| Compound | Symmetry | Case | Theory | Result | observed |
|---|---|---|---|---|---|
| monoclinic Sn3Zn2CdS3Se3 | Cm | - | GGA-PBEsol | atomic volume 26.3 Å³/atom | - |
| 4H-Ag | - | -2% uniaxial strain along [11-20] | GFN1-xTB (tight binding) | atomic volume 18.8 Å³/atom | unstrained Ag (P63/mmc): volume 18.04 Å³/atom (diffraction) |
| Ba2Bi2O5 | Ima2 | - | TASK | calculated band-gap energy 2.67 eV | - |
| tetragonal Pd4Ge | P4/nbm | - | HSE | calculated band-gap energy 0.00 eV | - |